Computed values

r²SCAN-L run on BaCa2Sn (Cmcm) (remark: doubtful: it includes the strain energy of another functional's geometry) finished: energy of formation = -0.52 eV per atom
DFT-LDA run on Pd2NiZn (Fm-3m) finished: density of states within about 0.4 eV of the Fermi level = 1.468 states/eV per atom, spin polarisation near the Fermi level = -21.17 %, largest spin moment on one atom = 0.245 μB
r²SCAN+SOC run on CaAg5In (I-4m2), neutral He interstitial, 28-atom supercell, referenced to the pure elements (remark: doubtful: it includes the strain energy of another functional's geometry) finished: defect formation energy = 1.63 eV
r²SCAN+D3(BJ)-ATM+SOC run on stannite-type CuZn2InS4, (100) face, film 10.8 angstroms in thickness finished: electron affinity = 3.56 eV
HSE06 hybrid DFT run on La6UO12 (R-3), neutral H interstitial, 38-atom supercell, referenced to the pure elements (remark: doubtful: it includes the strain energy of another functional's geometry) finished: defect formation energy = 0.10 eV
BEEF-vdW run on Ti5Co3Al2 (P4/mmm), (110) face, film 4.0 angstroms in thickness finished: density of states within about 0.2 eV of the Fermi level = 0.938 states/eV per atom, spin polarisation near the Fermi level = -2.19 %, largest spin moment on one atom = 0.701 μB
HSE06 hybrid DFT run on CaCuPtGe2 (I-4m2) finished: computed band gap = 0.00 eV
DFT (PBEsol) run on germanium dioxide (C2/m) finished: computed smallest direct gap = 2.239 eV [experiment: GeO2 (rutile, P42/mnm): band gap = 4.68 eV (10 K, optical absorption)]
DFT (PBEsol) run on Gd2CCl (R-3m), (11-20) face, film 7.3 angstroms in thickness finished: computed band gap = 0.00 eV
PBE0-1/3 run on copper(II) orthovanadate (P21/c), Mn at the Cu position (site 1 of 2), 1 out of 6 (remark: not the ground state; doubtful) finished: computed widest gap near the Fermi level = 3.059 eV [experiment: undoped Cu3V2O8 (phase not stated): band gap = 2.0 eV (indirect)]
OFR2 run on D019 WIr3 (P63/mmc), Ni substituting for W, 1 in 6 (remark: doubtful: it includes the strain energy of another functional's geometry) finished: substitution energy = 1.59 eV
DFT (PBEsol) run on FeNiB2 (P21/m), (010) face, film 6.0 angstroms in thickness finished: density of states within about 0.2 eV of the Fermi level = 0.615 states/eV per atom, spin polarisation near the Fermi level = -10.95 %, largest spin moment on one atom = 1.270 μB
DFT (PBEsol) run on LiCoC4O4 (P-43m), B at the C position, 6.25% B-doped finished: computed widest gap near the Fermi level = 2.665 eV, computed gap between filled and empty levels = 0.619 eV
r2SCAN meta-GGA run on MgYPd (P-62m), (10-10) surface, 12.8 Å film finished: mean distance to the nearest neighbour = 2.812 Å, distance between the film's outermost nuclei = 11.38 Å, shortest distance between two atoms = 2.703 Å
WC run on CoPdAu2Sn4 (C2/m), (010) face, film 10.3 angstroms in thickness finished: computed band gap = 0.00 eV
DFT (PBEsol) run on Ta3In, (110) surface slab, approx. thickness 7 Å, Mg instead of the outermost In finished: density of states within about 0.2 eV of the Fermi level = 1.060 states/eV per atom
DFT-LDA run on ordered CsK0.5Rb0.5TeSe2 (Cm) (remark: doubtful: it includes the strain energy of another functional's geometry) finished: energy of mixing from Cs2KRbTe6 and Cs2KRbSe6 in the Cm structure = -59.12 meV/atom
DFT (PBEsol) run on Ce4N2Se3, (110) film, about 8 Å thick finished: density of states within about 0.2 eV of the Fermi level = 2.995 states/eV per atom, spin polarisation near the Fermi level = 87.45 %, largest spin moment on one atom = 0.759 μB
HSE06 hybrid DFT run on TaCrGe, (10-10) surface slab, ~12 Å thick, indexed on the ordered crystal's axes finished: computed band gap = 0.00 eV
r²SCAN+SOC run on AgCuIn2Bi2 (F222), (110) face, film 7.2 angstroms in thickness (remark: doubtful: it includes the strain energy of another functional's geometry) finished: surface energy = 0.33 J/m²
mBEEF run on Si7C3Ge4 (P1), Ga substituting for Si (site 6 of 7), 1 in 14 finished: density of states within about 0.4 eV of the Fermi level = 0.074 states/eV per atom
MS1 run on Cd3Hg2ZnS6 (P3m1) finished: computed widest gap near the Fermi level = 0.628 eV, computed gap between filled and empty levels = 0.628 eV
HSE06 hybrid DFT run on silver aluminum telluride (I-42d), Bi at the Al position, 1 out of 8 finished: substitution energy = 1.82 eV
mBEEF run on SrAgVTe3 (P21/m), (001) surface, 9.4 Å film (remark: doubtful: it includes the strain energy of another functional's geometry) finished: surface energy = 0.25 J/m²
r2SCAN meta-GGA run on FeRh2Ge (I4/mmm) finished: energy of formation = -0.40 eV per atom
HSE06 hybrid DFT run on 413 MAX phase Ti4AlN3, Sb at the Al position, 16.7% Sb-doped finished: computed gap between filled and empty levels = 0.000 eV
r2SCAN meta-GGA run on MgPdGa (I4mm), neutral Mg vacancy defect, 27-atom supercell, referenced to the pure elements finished: defect formation energy = 1.40 eV
EAM (force field) run on Co2Pd3Ni2 (R3m) finished: volume = 12.9 Å³ per atom
vdW-DF-cx run on Pd2AsTe (P21/c), (100) face, film 8.1 angstroms in thickness (remark: doubtful: it includes the strain energy of another functional's geometry) finished: surface energy = 0.53 J/m²
SevenNet-l3i5 (machine-learned potential) run on In2AlBSb4 (P1), neutral B vacancy defect, 32-atom supercell, referenced to the pure elements finished: defect formation energy = -1.76 eV
DFT (PBEsol) run on Sc3Rh2, (0001) surface slab, approx. thickness 11 Å, Zr instead of the outermost Sc finished: work function = 2.80 eV
r2SCAN meta-GGA run on Hf2Ti2Ni4SiGe3 (Cm) (remark: doubtful) finished: mean electron mass = 0.79 electron masses